DFT results

| compound | space group | system | method | theoretical bandgap energy [eV] | expt. |
|---|---|---|---|---|---|
| ordered CsCd0.5Hg0.5F3 | Fm-3m | - | PBE | 1.86 | - |
| SnPt2S6 | C2/m | - | HSE06@PBE | 1.82 | - |
| Si2N2O | Cmc21 | - | HSE06@PBE | 6.39 | - |
| chalcopyrite cadmium germanium arsenide (110) surface | - | 8.4 Å thick film | HSEsol | 1.19 | bulk CdGeAs2 (I-42d): band gap = 0.57 eV |